Simulation summary

Within r2SCAN meta-GGA, YMgS2F (P4/nmm) is found to have a density of 3.84 g/cm³, an energy above competing phases of 41 meV/atom and a cohesive energy of 5.17 eV/atom.
triclinic Li8Sb2O8(O2) (P-1) was studied in HSE06 hybrid DFT, where its computed least direct gap equals 4.21 eV.
tetragonal K3U4O12 (P4mm) (pH: 7) was studied in a Pourbaix diagram (r2SCAN+U, with tabulated energies of ions and oxides), where its driving force to decompose in water at pH 7 and 1.23 V equals 0.18 eV per atom and its share of its atoms other than O and H that dissolve or leave as gas at pH 7 and 1.23 V equals 43 %.
Within RPBE, monoclinic KBaNbO4 (C2/m) (compare: mixture) is found to have a volume in RPBE of 20.24 Å³ per atom and a formation energy in RPBE of -2.548 eV per atom.
Within r2SCAN+U, LiNbO3-type NiTiO3 is found to have a computed band gap of 3.07 eV.
Within DFT (PBE), cubic TaNiGa (F-43m) is found to have a volume of 15.8 Å³ per atom.
trigonal BaSb2O6 (P-31m) was studied in r2SCAN meta-GGA, where its bulk modulus equals 96 GPa.
Within HSE06 hybrid DFT, monoclinic NaPS2 (Cc) is found to have a computed least direct gap of 2.66 eV and a density of 2.08 g/cm³.
Within r2SCAN meta-GGA, KHfReO6 (P4/nmm) is found to have a density of 6.75 g/cm³, an energy above competing phases of 176 meV/atom and a cohesive energy of 5.99 eV/atom.
monoclinic LiMoO3 (Cc) was studied in r2SCAN+U (remark: the magnetic order is undecided), where its largest atomic moment equals 0.49 μB, its magnetisation equals 0.00 T and its lead of parallel spins over the best other order equals 0.0 meV per magnetic atom.
tetragonal Li2NiGa4 (P4/mmm) (element: Li) was studied in r2SCAN meta-GGA, where its mean voltage of filling it with Li equals 0.51 V.
double perovskite Ba2ScTaO6 (Fm-3m) was studied in DFT (PBE), where its computed least direct gap equals 3.11 eV. Measurements on it find a band gap of 4.66 eV (powder, diffuse reflectance).
Within r2SCAN meta-GGA, orthorhombic K2Cd2Te3 (Cmc2_1) is found to have a computed band gap of 1.35 eV. In the lab, K2Cd2Te3 (P21/c) shows a band gap of 1.93 eV (optical).
elpasolite Rb2NaScF6 was studied in r2SCAN meta-GGA, where its density equals 3.72 g/cm³, its energy above competing phases equals -54 meV/atom and its cohesive energy equals 4.78 eV/atom.
Within r2SCAN+rVV10, chalcopyrite ZnGeN2 is found to have a formation energy of -0.39 eV per atom.
orthorhombic Ba4S3Cl2 (Cmcm) was studied in HSE06 hybrid DFT, where its computed band gap equals 3.23 eV.
Within r2SCAN+U, triclinic CdNi2O5 (P-1) is found to have a magnetic moment of 0.00 μB per atom.
Within HSE06 hybrid DFT, rhombohedral LiTaN2 (R-3m) is found to have a computed band gap of 2.13 eV.
tetragonal Sc2Pt2Sn (P4/mbm) was studied in r2SCAN meta-GGA, where its volume equals 19.0 Å³ per atom.
Within r2SCAN meta-GGA, orthorhombic UAl4 (Imma) is found to have a volume of 19.0 Å³ per atom.
Within r2SCAN meta-GGA, tetragonal EuNi2P2 (I4/mmm) is found to have a formation energy of -0.97 eV per atom.
tetragonal YMn2Ge2 (I4/mmm) was studied in r2SCAN meta-GGA, where its size of the spin polarisation at Fermi level equals 0.0 %.
Within r2SCAN+rVV10, trigonal CsAu3Se2 (P-3m1) is found to have a magnetic moment of 0.00 μB per atom.
Within DFT (PBE), monoclinic Na2(OH)I (C2/c) is found to have a magnetic moment of 0.00 μB per atom.